Relaxed structures from a DFT study of interstitial W in Nb2O5 (C2/c)

They can include metastable forms and reference structures, such as a clean host or a free molecule. Learned potentials proposed many of the starting structures, and made any amorphous part.

A periodic cell (Nb20O50W, charge +4, atomic moments summing to 1.9 μB), relaxed in r2SCAN with forces of up to 0.32 eV/Å left:
71
Lattice="6.3972 -7.3394 0.0298 -7.8231 -2.4465 5.3619 -4.9713 -7.3394 -5.4214" pbc="T T T"
Nb -3.655 -11.045 -4.053
O -5.305 -6.873 -4.08
Nb -3.54 -6.146 -4.111
Nb -0.665 -13.433 -4.033
O -1.738 -15.026 -3.415
O -1.765 -10.204 -3.374
O 2.28 -11.935 -2.902
O -4.287 -9.515 -2.904
O -0.641 -7.628 -2.647
O -0.683 -12.508 -2.482
O -7.111 -10.093 -2.469
O -3.225 -11.869 -2.029
O 3.125 -9.357 -2.004
O -3.218 -6.994 -2.029
Nb -7.887 -8.426 -1.579
O 0.285 -5.422 -1.512
Nb -4.256 -13.427 -1.426
O -6.026 -12.662 -1.387
Nb 2.109 -10.914 -1.381
O 0.338 -10.214 -1.427
O -6.089 -7.79 -1.393
Nb -1.444 -10.942 -1.349
Nb -4.315 -8.547 -1.349
Nb -1.636 -6.106 -1.236
Nb 2.233 -5.976 -1.17
O -8.821 -11.837 -0.78
O -2.434 -14.282 -0.721
O -2.463 -9.408 -0.703
O 3.943 -6.946 -0.673
O -2.473 -4.506 -0.671
O -4.957 -14.957 -0.253
O 1.376 -7.623 -0.251
O -4.974 -5.151 -0.276
O -4.99 -10.056 -0.212
O 1.444 -2.715 -0.165
O -7.833 -14.35 0.177
O -1.344 -11.879 0.231
O -7.755 -9.342 0.247
O -1.431 -2.112 0.23
O -1.417 -7.05 0.262
O -10.311 -10.146 0.606
O -3.96 -2.795 0.649
O -3.962 -12.582 0.656
O -3.955 -7.673 0.652
O 2.432 -5.251 0.726
Nb -8.66 -11.279 1.148
O -6.801 -11.758 1.265
Nb -5.007 -11.071 1.318
O -0.399 -9.353 1.312
Nb -2.187 -8.653 1.348
Nb 1.355 -8.593 1.284
O -6.7 -6.918 1.292
Nb -8.594 -5.951 1.265
Nb -4.848 -6.033 1.294
O -0.415 -4.465 1.277
Nb -2.162 -3.615 1.349
W -7.472 -8.552 1.946
O -9.398 -7.777 1.893
O -3.226 -10.148 2.003
O -3.153 -5.24 1.988
O -5.774 -9.423 2.393
O 0.709 -7.063 2.46
O -5.742 -4.629 2.457
O -2.152 -7.634 2.89
O -8.578 -5.193 2.906
O -4.672 -2.092 3.349
O -4.679 -6.952 3.377
O -1.102 -10.221 4.008
Nb -2.785 -6.115 3.996
Nb -5.735 -3.616 3.981
Nb -2.877 -10.957 4.052

A periodic cell (Nb20O50W, charge +2), relaxed in r2SCAN with forces of up to 0.23 eV/Å left:
71
Lattice="6.3972 -7.3394 0.0298 -7.8231 -2.4465 5.3619 -4.9713 -7.3394 -5.4214" pbc="T T T"
Nb -3.622 -11.084 -4.081
O -5.335 -6.884 -4.084
Nb -3.569 -6.158 -4.112
Nb -0.719 -13.482 -4.042
O -1.748 -15.04 -3.391
O -1.76 -10.191 -3.391
O 2.216 -11.928 -2.915
O -4.277 -9.525 -2.931
O -0.626 -7.644 -2.599
O -0.701 -12.513 -2.511
O -7.113 -10.081 -2.488
O -3.23 -11.869 -2.044
O 3.129 -9.36 -2.016
O -3.274 -7.002 -2.031
Nb -7.884 -8.491 -1.456
Nb -4.259 -13.412 -1.386
O -6.029 -12.672 -1.399
Nb 2.098 -10.903 -1.396
O 0.327 -10.201 -1.429
Nb -4.322 -8.573 -1.373
O -6.087 -7.802 -1.403
O 0.251 -5.334 -1.364
Nb -1.448 -10.975 -1.339
Nb -1.66 -6.076 -1.291
Nb 2.174 -5.99 -1.296
O -8.807 -11.826 -0.761
O -2.428 -14.293 -0.718
O -2.465 -9.422 -0.713
O 3.952 -6.952 -0.701
O -2.498 -4.473 -0.683
O -4.972 -14.968 -0.257
O -4.99 -10.088 -0.253
O -4.98 -5.143 -0.294
O 1.398 -7.598 -0.235
O 1.452 -2.723 -0.183
O -7.818 -14.373 0.166
O -1.35 -11.909 0.211
O -1.43 -7.069 0.201
O -1.433 -2.102 0.208
O -7.767 -9.322 0.306
O -10.323 -10.15 0.625
O -3.948 -7.671 0.636
O -3.953 -12.597 0.658
O 2.449 -5.251 0.715
O -3.967 -2.78 0.652
O -6.789 -11.775 1.239
Nb -8.635 -11.233 1.199
Nb -4.995 -11.078 1.299
O -0.373 -9.332 1.325
Nb -2.163 -8.636 1.323
Nb 1.388 -8.562 1.305
O -6.618 -6.91 1.307
Nb -8.541 -6.051 1.307
Nb -4.82 -6.032 1.271
O -0.409 -4.45 1.287
Nb -2.155 -3.604 1.327
O -9.52 -7.79 1.942
O -3.193 -10.154 1.977
O -3.132 -5.227 1.974
W -7.507 -8.443 2.089
O -5.727 -9.441 2.341
O -5.709 -4.604 2.447
O 0.711 -7.056 2.495
O -2.155 -7.622 2.863
O -8.553 -5.19 2.904
O -4.664 -6.921 3.383
O -4.661 -2.092 3.375
Nb -2.872 -10.937 4.024
O -1.083 -10.218 4.015
Nb -2.813 -6.117 4.017
Nb -5.722 -3.632 3.989

A periodic cell (Nb20O50W, charge +2, atomic moments summing to 1.9 μB), relaxed in r2SCAN with forces of up to 0.27 eV/Å left:
71
Lattice="6.3972 -7.3394 0.0298 -7.8231 -2.4465 5.3619 -4.9713 -7.3394 -5.4214" pbc="T T T"
Nb -3.612 -11.04 -4.076
O -5.319 -6.854 -4.092
Nb -3.554 -6.132 -4.097
Nb -0.714 -13.466 -4.042
O -1.754 -15.017 -3.407
O -1.751 -10.15 -3.39
O 2.25 -11.913 -2.902
O -4.269 -9.495 -2.918
O -0.698 -12.487 -2.512
O -7.115 -10.066 -2.493
O -0.689 -7.644 -2.51
O -3.23 -11.85 -2.034
O 3.129 -9.36 -2.012
O -3.26 -6.961 -2.025
Nb -7.875 -8.484 -1.467
Nb -4.259 -13.407 -1.413
O -6.038 -12.672 -1.394
Nb -1.444 -10.934 -1.368
Nb 2.105 -10.901 -1.373
O 0.334 -10.188 -1.415
Nb -4.311 -8.532 -1.366
O -6.079 -7.778 -1.415
Nb 2.142 -5.968 -1.26
O 0.224 -5.29 -1.348
Nb -1.627 -6.077 -1.239
O -2.435 -14.276 -0.733
O -8.833 -11.824 -0.75
O -2.459 -9.394 -0.708
O 3.941 -6.942 -0.682
O -2.503 -4.473 -0.664
O -4.981 -10.076 -0.253
O -5 -5.131 -0.271
O -4.955 -14.943 -0.244
O 1.382 -7.601 -0.244
O 1.436 -2.692 -0.181
O -7.836 -14.36 0.161
O -1.357 -11.873 0.209
O -1.44 -2.108 0.211
O -7.726 -9.327 0.264
O -1.431 -7.036 0.272
O -10.309 -10.113 0.623
O -3.964 -7.675 0.65
O -3.953 -12.594 0.651
O 2.442 -5.227 0.726
O -3.969 -2.774 0.655
Nb -8.612 -11.169 1.191
O -6.787 -11.77 1.261
Nb -4.993 -11.065 1.293
O -0.378 -9.326 1.337
Nb -2.17 -8.631 1.344
Nb 1.385 -8.561 1.302
O -6.693 -6.901 1.324
Nb -8.574 -5.983 1.266
Nb -4.876 -6.047 1.29
O -0.4 -4.429 1.312
Nb -2.158 -3.622 1.336
O -9.426 -7.774 1.929
O -3.207 -10.149 1.983
O -3.16 -5.223 1.979
W -7.462 -8.543 2.116
O -5.73 -9.474 2.359
O 0.695 -7.041 2.47
O -5.719 -4.586 2.455
O -2.165 -7.623 2.883
O -8.568 -5.16 2.877
O -4.68 -6.931 3.366
O -4.667 -2.07 3.366
Nb -2.889 -10.923 4.045
O -1.098 -10.208 4.022
Nb -2.829 -6.099 4.014
Nb -5.728 -3.605 3.989

A periodic cell (Nb20O50W), relaxed in r2SCAN with forces of up to 0.21 eV/Å left:
71
Lattice="6.3972 -7.3394 0.0298 -7.8231 -2.4465 5.3619 -4.9713 -7.3394 -5.4214" pbc="T T T"
Nb -3.534 -11.035 -4.083
O -5.346 -6.913 -4.078
Nb -0.747 -13.515 -4.02
Nb -3.601 -6.138 -3.999
O -1.746 -15.06 -3.394
O -1.763 -10.141 -3.381
O 2.074 -11.89 -2.885
O -4.272 -9.512 -2.923
O -7.09 -10.079 -2.561
O -0.704 -12.538 -2.47
O -0.71 -7.587 -2.488
O -3.206 -11.849 -2.046
O 3.162 -9.391 -1.965
O -3.248 -6.992 -2.023
Nb -4.117 -13.471 -1.423
O -5.959 -12.604 -1.376
Nb -7.785 -8.57 -1.4
Nb -4.248 -8.568 -1.359
O -6.022 -7.81 -1.37
Nb -1.448 -10.986 -1.343
O 0.343 -10.217 -1.343
Nb -1.44 -6.078 -1.33
Nb 2.134 -6.059 -1.35
O 0.339 -5.336 -1.318
Nb 2.123 -10.868 -1.24
O -8.848 -11.867 -0.771
O -2.396 -14.329 -0.737
O -2.436 -9.422 -0.698
O 3.964 -6.95 -0.664
O -2.464 -4.52 -0.717
O -5.002 -15.054 -0.374
O -4.951 -10.121 -0.231
O 1.444 -7.641 -0.198
O -4.983 -5.186 -0.239
O 1.43 -2.738 -0.208
O -1.495 -11.96 0.206
O -7.813 -9.495 0.165
O -1.441 -7.056 0.206
O -1.432 -2.166 0.18
O -7.774 -14.353 0.306
W -5.937 -13.436 0.571
O -10.38 -10.168 0.598
O -3.962 -12.752 0.715
O -3.941 -7.719 0.684
O 2.469 -5.254 0.713
O -3.961 -2.831 0.669
O -6.934 -11.832 1.278
Nb -8.689 -10.964 1.316
O -0.37 -9.355 1.33
O -6.729 -6.917 1.324
Nb -4.954 -6.159 1.307
O -0.347 -4.456 1.346
Nb -2.111 -3.728 1.319
Nb -5.008 -11.037 1.363
Nb -2.153 -8.614 1.37
Nb 1.394 -8.586 1.356
Nb -8.5 -6.186 1.361
O -3.16 -10.153 2.007
O -9.583 -7.705 1.957
O -3.157 -5.258 1.97
O 0.682 -7.05 2.413
O -5.757 -9.509 2.496
O -5.684 -4.619 2.451
O -2.109 -7.617 2.909
O -8.524 -5.181 2.876
O -4.657 -6.989 3.375
O -4.651 -2.088 3.352
Nb -2.842 -10.939 4.045
O -1.063 -10.24 4.021
Nb -2.831 -6.039 3.995
Nb -5.673 -3.629 3.99

A periodic cell (Nb20O50W, charge +6), relaxed in r2SCAN with forces of up to 0.41 eV/Å left:
71
Lattice="6.3972 -7.3394 0.0298 -7.8231 -2.4465 5.3619 -4.9713 -7.3394 -5.4214" pbc="T T T"
O -5.255 -6.883 -4.071
Nb -3.493 -6.158 -4.104
Nb -0.576 -13.388 -4.044
Nb -3.714 -10.975 -3.995
O -1.705 -15.014 -3.481
O -1.76 -10.24 -3.346
O 2.348 -11.953 -2.9
O -4.297 -9.48 -2.877
O -0.64 -7.603 -2.709
O -0.67 -12.538 -2.459
O -7.115 -10.108 -2.465
O -3.231 -11.883 -2.008
O 3.108 -9.354 -2.001
O -3.157 -6.99 -2.017
Nb -7.897 -8.367 -1.719
O 0.363 -5.515 -1.573
Nb -4.253 -13.463 -1.466
O -6.03 -12.691 -1.403
Nb 2.13 -10.943 -1.372
O 0.348 -10.256 -1.427
O -6.093 -7.811 -1.363
Nb -1.434 -10.95 -1.35
Nb -4.3 -8.496 -1.311
Nb -1.572 -6.099 -1.212
Nb 2.247 -5.94 -0.999
O -8.825 -11.866 -0.817
O -2.43 -14.303 -0.738
O -2.458 -9.432 -0.696
O 3.935 -6.931 -0.667
O -2.449 -4.519 -0.67
O 1.39 -7.668 -0.293
O -4.964 -5.184 -0.251
O -4.926 -14.976 -0.247
O -4.968 -10.059 -0.187
O 1.448 -2.698 -0.132
O -7.85 -14.314 0.19
O -1.293 -11.911 0.25
O -7.702 -9.406 0.192
O -1.441 -2.12 0.247
O -1.408 -7.065 0.278
O -3.986 -12.627 0.649
O -10.26 -10.155 0.594
O -3.962 -2.824 0.645
O -3.961 -7.694 0.665
O 2.397 -5.236 0.767
Nb -8.675 -11.381 1.073
Nb 1.324 -8.638 1.249
Nb -8.625 -5.886 1.246
O -6.806 -11.729 1.305
Nb -4.981 -11.092 1.317
O -0.415 -9.403 1.286
Nb -2.192 -8.675 1.34
O -6.818 -6.976 1.318
Nb -4.896 -6.063 1.322
O -0.424 -4.484 1.272
Nb -2.177 -3.636 1.361
W -7.428 -8.704 1.826
O -9.251 -7.769 1.873
O -3.249 -10.161 2.007
O -3.19 -5.274 1.99
O -5.801 -9.353 2.374
O 0.723 -7.091 2.419
O -5.78 -4.664 2.469
O -2.138 -7.677 2.904
O -8.602 -5.193 2.909
O -4.669 -2.096 3.317
O -4.702 -7.006 3.366
Nb -2.767 -6.147 3.937
O -1.116 -10.235 4.008
Nb -5.748 -3.611 3.97
Nb -2.889 -10.977 4.071

A periodic cell (Nb20O50W, charge +1, atomic moments summing to 0.9 μB), relaxed in r2SCAN with forces of up to 0.23 eV/Å left:
71
Lattice="6.3972 -7.3394 0.0298 -7.8231 -2.4465 5.3619 -4.9713 -7.3394 -5.4214" pbc="T T T"
Nb -0.723 -13.486 -4.063
Nb -3.602 -11.06 -4.082
O -5.344 -6.895 -4.091
Nb -3.578 -6.157 -4.104
O -1.754 -15.035 -3.402
O -1.747 -10.184 -3.403
O 2.199 -11.925 -2.921
O -4.261 -9.512 -2.925
O -0.7 -12.513 -2.529
O -7.116 -10.072 -2.505
O -0.718 -7.672 -2.52
O -3.228 -11.871 -2.043
O 3.126 -9.363 -2.019
O -3.298 -6.976 -2.014
Nb -7.864 -8.498 -1.467
Nb -4.259 -13.411 -1.383
O -6.031 -12.674 -1.394
Nb -1.44 -10.977 -1.352
Nb 2.107 -10.915 -1.389
O 0.334 -10.203 -1.422
Nb -4.301 -8.554 -1.365
O -6.078 -7.797 -1.403
Nb -1.605 -6.087 -1.297
Nb 2.154 -5.989 -1.297
O 0.273 -5.288 -1.319
O -8.827 -11.837 -0.752
O -2.435 -14.297 -0.723
O -2.459 -9.426 -0.714
O 3.946 -6.963 -0.71
O -2.496 -4.477 -0.687
O -4.977 -14.969 -0.253
O -4.987 -10.087 -0.252
O -4.993 -5.133 -0.29
O 1.395 -7.606 -0.24
O 1.439 -2.715 -0.189
O -7.823 -14.379 0.152
O -1.34 -11.92 0.196
O -1.402 -7.076 0.219
O -1.433 -2.112 0.201
O -7.787 -9.341 0.273
O -10.33 -10.143 0.627
O -3.933 -7.68 0.637
O -3.956 -12.601 0.656
O 2.446 -5.248 0.709
O -3.967 -2.779 0.656
O -6.782 -11.768 1.249
Nb -8.609 -11.181 1.22
Nb -4.98 -11.072 1.301
O -0.367 -9.344 1.334
Nb -2.156 -8.617 1.324
Nb 1.385 -8.565 1.306
O -6.597 -6.916 1.322
Nb -8.524 -6.087 1.284
Nb -4.845 -6.044 1.273
O -0.394 -4.435 1.312
Nb -2.153 -3.625 1.312
O -9.538 -7.806 1.932
O -3.196 -10.146 1.977
O -3.123 -5.23 1.979
W -7.55 -8.466 2.092
O -5.759 -9.447 2.341
O 0.707 -7.053 2.494
O -5.684 -4.588 2.452
O -2.146 -7.62 2.869
O -8.565 -5.19 2.881
O -4.657 -6.934 3.369
O -4.665 -2.08 3.369
Nb -2.863 -10.952 4.011
O -1.082 -10.221 4.019
Nb -2.826 -6.101 4.013
Nb -5.708 -3.621 3.994

A periodic cell (Nb20O50W, charge +3, atomic moments summing to 0.9 μB), relaxed in r2SCAN with forces of up to 0.29 eV/Å left:
71
Lattice="6.3972 -7.3394 0.0298 -7.8231 -2.4465 5.3619 -4.9713 -7.3394 -5.4214" pbc="T T T"
Nb -3.655 -11.047 -4.056
O -5.358 -6.895 -4.063
Nb -3.588 -6.157 -4.084
Nb -0.694 -13.416 -4.047
O -1.773 -15.014 -3.421
O -1.776 -10.211 -3.374
O 2.205 -11.939 -2.889
O -4.285 -9.516 -2.885
O -0.719 -7.597 -2.637
O -0.711 -12.522 -2.484
O -7.099 -10.066 -2.47
O -3.243 -11.88 -2.023
O 3.094 -9.348 -2
O -3.253 -6.988 -1.978
Nb -7.865 -8.413 -1.613
O 0.292 -5.467 -1.561
Nb -4.279 -13.425 -1.388
O -6.043 -12.655 -1.372
Nb 2.076 -10.914 -1.37
O 0.317 -10.205 -1.428
O -6.087 -7.773 -1.366
Nb -1.472 -10.957 -1.325
Nb -4.318 -8.562 -1.319
Nb -1.636 -6.119 -1.215
Nb 2.287 -6.072 -1.215
O -2.457 -14.285 -0.71
O -8.839 -11.829 -0.75
O -2.472 -9.407 -0.682
O 3.931 -6.973 -0.711
O -2.471 -4.503 -0.664
O -4.969 -5.131 -0.263
O -4.989 -14.965 -0.225
O -5.008 -10.044 -0.183
O 1.366 -7.623 -0.225
O 1.417 -2.714 -0.162
O -7.839 -14.347 0.194
O -1.35 -11.89 0.224
O -7.869 -9.342 0.221
O -1.446 -2.105 0.239
O -1.395 -7.052 0.292
O -10.361 -10.156 0.629
O -3.991 -12.583 0.669
O -3.921 -7.663 0.673
O 2.395 -5.253 0.689
O -3.976 -2.791 0.667
Nb -8.666 -11.244 1.212
Nb -8.529 -6.084 1.23
O -6.808 -11.724 1.279
Nb -4.992 -11.092 1.337
O -0.417 -9.367 1.322
Nb 1.326 -8.599 1.313
O -6.588 -6.902 1.277
Nb -4.837 -6.016 1.315
O -0.422 -4.456 1.279
Nb -2.169 -3.607 1.343
Nb -2.201 -8.631 1.377
W -7.605 -8.434 1.848
O -9.53 -7.807 1.949
O -3.244 -10.142 2.024
O -3.124 -5.229 2.023
O -5.835 -9.316 2.377
O 0.684 -7.071 2.495
O -5.714 -4.61 2.482
O -2.155 -7.628 2.918
O -8.586 -5.243 2.909
O -4.666 -6.949 3.41
O -4.681 -2.085 3.35
Nb -2.824 -11.062 3.992
O -1.105 -10.216 4.01
Nb -2.818 -6.084 4.018
Nb -5.723 -3.6 4.01

A periodic cell (Nb20O50W, charge +3, atomic moments summing to 2.8 μB), relaxed in r2SCAN with forces of up to 0.25 eV/Å left:
71
Lattice="6.3972 -7.3394 0.0298 -7.8231 -2.4465 5.3619 -4.9713 -7.3394 -5.4214" pbc="T T T"
Nb -3.635 -11.024 -4.054
O -5.325 -6.876 -4.078
Nb -3.562 -6.14 -4.096
Nb -0.692 -13.452 -4.037
O -1.76 -15.023 -3.419
O -1.772 -10.176 -3.381
O 2.253 -11.93 -2.893
O -4.294 -9.501 -2.898
O -0.701 -12.503 -2.495
O -7.115 -10.076 -2.486
O -0.72 -7.651 -2.524
O -3.238 -11.865 -2.026
O 3.115 -9.366 -2.001
O -3.253 -6.974 -2.002
Nb -7.876 -8.439 -1.551
O 0.269 -5.402 -1.463
Nb -4.273 -13.419 -1.419
O -6.046 -12.666 -1.387
Nb -1.454 -10.93 -1.37
Nb 2.098 -10.919 -1.363
O 0.33 -10.204 -1.415
O -6.089 -7.777 -1.388
Nb -4.315 -8.547 -1.337
Nb -1.633 -6.119 -1.212
Nb 2.196 -5.986 -1.183
O -8.861 -11.855 -0.756
O -2.447 -14.28 -0.728
O -2.473 -9.4 -0.696
O 3.926 -6.958 -0.676
O -2.486 -4.506 -0.664
O -4.996 -5.143 -0.263
O -4.97 -14.951 -0.24
O -5.003 -10.059 -0.206
O 1.369 -7.629 -0.237
O 1.414 -2.71 -0.172
O -7.846 -14.365 0.174
O -1.367 -11.873 0.213
O -7.806 -9.373 0.198
O -1.447 -2.129 0.222
O -1.426 -7.04 0.306
O -10.337 -10.134 0.625
O -3.971 -12.589 0.655
O -3.96 -7.677 0.667
O 2.419 -5.247 0.719
O -3.971 -2.797 0.66
Nb -8.634 -11.185 1.187
Nb -8.577 -5.98 1.243
O -6.801 -11.766 1.271
Nb -5.006 -11.08 1.324
O -0.406 -9.354 1.331
Nb 1.351 -8.597 1.303
O -6.694 -6.923 1.307
Nb -4.891 -6.054 1.301
O -0.407 -4.448 1.302
Nb -2.196 -8.645 1.372
Nb -2.169 -3.644 1.352
O -9.424 -7.793 1.911
O -3.24 -10.149 2.01
W -7.523 -8.587 1.973
O -3.169 -5.242 1.998
O -5.802 -9.442 2.396
O 0.691 -7.06 2.47
O -5.739 -4.612 2.464
O -2.173 -7.637 2.908
O -8.59 -5.188 2.877
O -4.691 -6.963 3.379
O -4.682 -2.084 3.352
O -1.111 -10.228 4.022
Nb -2.824 -6.095 4.018
Nb -5.731 -3.611 3.991
Nb -2.884 -10.967 4.051

A periodic cell (Nb20O50W, charge +5, atomic moments summing to 0.9 μB), relaxed in r2SCAN with forces of up to 0.28 eV/Å left:
71
Lattice="6.3972 -7.3394 0.0298 -7.8231 -2.4465 5.3619 -4.9713 -7.3394 -5.4214" pbc="T T T"
O -5.312 -6.878 -4.066
Nb -3.542 -6.157 -4.087
Nb -0.631 -13.374 -4.04
Nb -3.708 -11.004 -4.014
O -1.738 -15.003 -3.468
O -1.785 -10.237 -3.347
O 2.29 -11.944 -2.89
O -4.31 -9.495 -2.878
O -0.666 -7.628 -2.673
O -0.697 -12.526 -2.455
O -7.128 -10.089 -2.455
O -3.245 -11.878 -2.006
O 3.104 -9.35 -1.989
O -3.206 -6.992 -2
Nb -7.909 -8.352 -1.7
O 0.319 -5.479 -1.583
Nb -4.275 -13.437 -1.416
O -6.044 -12.666 -1.385
Nb 2.102 -10.924 -1.368
O 0.324 -10.233 -1.423
O -6.112 -7.795 -1.373
Nb -1.462 -10.941 -1.327
Nb -4.325 -8.525 -1.313
Nb -1.611 -6.105 -1.213
Nb 2.241 -5.975 -1.08
O -8.838 -11.838 -0.778
O -2.441 -14.291 -0.705
O -2.477 -9.411 -0.689
O 3.918 -6.935 -0.684
O -2.471 -4.513 -0.663
O 1.351 -7.638 -0.254
O -4.982 -5.155 -0.259
O -4.958 -14.96 -0.225
O -4.992 -10.039 -0.175
O 1.427 -2.701 -0.136
O -7.858 -14.31 0.199
O -7.758 -9.361 0.204
O -1.352 -11.876 0.263
O -1.415 -7.053 0.286
O -1.451 -2.103 0.25
O -10.304 -10.149 0.616
O -3.978 -12.585 0.675
O -3.962 -7.668 0.672
O 2.381 -5.243 0.731
O -3.98 -2.8 0.659
Nb -8.685 -11.327 1.158
O -6.81 -11.735 1.28
Nb -5.007 -11.072 1.346
O -0.438 -9.381 1.306
Nb 1.298 -8.619 1.278
O -6.72 -6.931 1.289
Nb -4.884 -6.031 1.316
Nb -8.598 -5.94 1.272
O -0.441 -4.468 1.278
Nb -2.218 -8.643 1.364
Nb -2.189 -3.613 1.366
W -7.508 -8.606 1.823
O -9.372 -7.793 1.904
O -3.257 -10.138 2.032
O -3.176 -5.243 2.009
O -5.845 -9.352 2.406
O 0.707 -7.079 2.471
O -5.764 -4.627 2.478
O -2.16 -7.64 2.916
O -8.596 -5.208 2.929
O -4.681 -2.08 3.338
O -4.706 -6.967 3.39
O -1.117 -10.221 4.025
Nb -2.799 -6.1 3.974
Nb -5.741 -3.604 3.996
Nb -2.878 -10.979 4.061

A periodic cell (Nb20O50W, charge +5, atomic moments summing to 0.9 μB), relaxed in r2SCAN with forces of up to 0.52 eV/Å left:
71
Lattice="6.3972 -7.3394 0.0298 -7.8231 -2.4465 5.3619 -4.9713 -7.3394 -5.4214" pbc="T T T"
Nb -0.722 -13.608 -4.174
Nb -3.568 -11.156 -4.039
O -5.339 -6.901 -4.046
Nb -3.534 -6.179 -4.041
O -1.718 -15.074 -3.394
O -1.711 -10.198 -3.384
O -4.229 -9.535 -2.897
O 2.164 -11.99 -2.802
O -7.01 -10.113 -2.503
O -0.625 -12.593 -2.425
O -0.749 -7.685 -2.423
O -3.172 -11.861 -2.016
O 3.198 -9.398 -1.996
O -3.268 -6.997 -1.96
Nb -1.493 -10.706 -1.454
Nb -7.987 -8.807 -1.424
Nb -4.237 -8.589 -1.378
O -6.096 -7.803 -1.376
O 0.324 -5.35 -1.368
Nb -4.213 -13.414 -1.348
O -5.957 -12.668 -1.309
Nb 2.226 -10.901 -1.333
O 0.351 -10.293 -1.315
Nb -1.457 -6.134 -1.271
Nb 2.06 -6.1 -1.319
O -2.175 -14.293 -0.714
O -8.834 -11.868 -0.694
Nb -6.568 -6.023 -0.731
O -2.468 -4.543 -0.664
O -2.468 -9.33 -0.606
O 3.959 -6.96 -0.642
O -4.804 -14.955 -0.164
O -4.966 -10.035 -0.193
O 1.403 -7.642 -0.209
O 1.403 -2.791 -0.155
O -4.941 -5.176 -0.12
O -1.366 -11.962 0.073
O -7.798 -9.492 0.247
O -1.423 -2.172 0.204
O -7.787 -14.374 0.275
O -1.46 -7.053 0.294
O -3.868 -12.587 0.717
O -10.342 -10.179 0.692
O 2.457 -5.293 0.714
O -3.943 -2.81 0.709
O -4.012 -7.628 0.798
O -6.707 -6.736 1.249
Nb -8.512 -11.019 1.346
Nb 1.411 -8.608 1.345
O -0.367 -4.508 1.348
Nb -2.119 -3.71 1.315
O -6.732 -11.777 1.358
Nb -4.976 -11.008 1.359
O -0.357 -9.357 1.404
Nb -8.67 -6.164 1.447
Nb -2.09 -8.591 1.481
W -4.822 -6.209 1.617
O -3.152 -10.133 2.044
O -9.552 -7.735 2.045
O -3.169 -5.252 2.042
O -5.686 -9.489 2.483
O -5.68 -4.651 2.502
O 0.769 -7.077 2.554
O -8.472 -5.163 2.926
O -2.118 -7.59 2.999
O -4.638 -6.962 3.42
O -4.708 -2.129 3.402
Nb -2.804 -10.947 4.062
O -1.046 -10.204 4.107
Nb -5.738 -3.761 4.109
Nb -2.767 -6.057 4.168

A periodic cell (Nb20O50W, charge +4), relaxed in r2SCAN with forces of up to 0.16 eV/Å left:
71
Lattice="6.3972 -7.3394 0.0298 -7.8231 -2.4465 5.3619 -4.9713 -7.3394 -5.4214" pbc="T T T"
Nb -3.645 -11.072 -4.177
Nb -0.691 -13.373 -4.137
O -5.39 -6.916 -4.128
Nb -3.599 -6.217 -4.141
O -1.723 -14.996 -3.437
O -1.806 -10.173 -3.438
O 2.077 -11.983 -2.974
O -4.331 -9.523 -3.029
O -7.195 -10.054 -2.592
O -0.766 -12.468 -2.536
O -0.743 -7.657 -2.529
O -3.284 -11.879 -2.066
O 3.132 -9.384 -2.094
O -3.278 -7.005 -2.074
W -1.584 -10.942 -1.562
Nb 2.271 -10.973 -1.504
Nb -4.352 -8.534 -1.506
Nb -4.296 -13.412 -1.36
O -6.067 -12.636 -1.391
O 0.328 -10.344 -1.42
Nb -7.862 -8.545 -1.366
O -6.089 -7.779 -1.424
Nb -1.461 -6.137 -1.403
Nb 2.081 -6.105 -1.381
O 0.298 -5.366 -1.403
O -8.896 -11.849 -0.777
O -2.441 -9.499 -0.835
O -2.533 -4.552 -0.755
O -2.513 -14.346 -0.74
O 3.911 -6.946 -0.724
O -5.027 -14.97 -0.254
O -4.968 -10.072 -0.316
O 1.369 -7.636 -0.273
O 1.372 -2.76 -0.294
O -5.074 -5.156 -0.152
O -7.849 -14.338 0.118
O -1.541 -12.037 0.092
O -1.609 -2.168 0.126
O -7.84 -9.509 0.173
O -1.459 -7.103 0.151
Nb 0.11 -11.03 0.508
O -3.99 -12.609 0.646
O -10.382 -10.19 0.577
O -3.971 -7.767 0.596
O 2.395 -5.266 0.656
O -4.214 -2.823 0.653
Nb -5.001 -11.016 1.238
O -6.775 -11.782 1.287
Nb -8.545 -11.066 1.285
O -0.339 -9.316 1.339
Nb -2.211 -8.544 1.342
O -6.794 -6.883 1.274
Nb -8.651 -6.227 1.314
O -0.467 -4.446 1.282
Nb -2.225 -3.711 1.308
Nb 1.561 -8.343 1.394
Nb -4.985 -6.363 1.407
O -3.156 -10.139 1.921
O -9.633 -7.756 1.943
O -3.257 -5.262 1.975
O -5.857 -4.545 2.338
O -5.683 -9.467 2.402
O 0.586 -7.022 2.467
O -8.606 -5.167 2.797
O -2.203 -7.602 2.866
O -4.728 -6.934 3.328
O -4.711 -2.074 3.347
Nb -2.887 -10.941 4.005
O -1.093 -10.23 4.026
Nb -2.862 -5.984 3.992
Nb -5.716 -3.599 4.019
